How well do first-principles methods describe Sr2HoRuO6 (P21/c)?

### Volume
| source | value | notes |
|---|---|---|
| PBE | 13.88 Å³/atom | calculated |
| r²SCAN | 13.59 Å³/atom | calculated |
| lab | 13.62 Å³/atom | diffraction |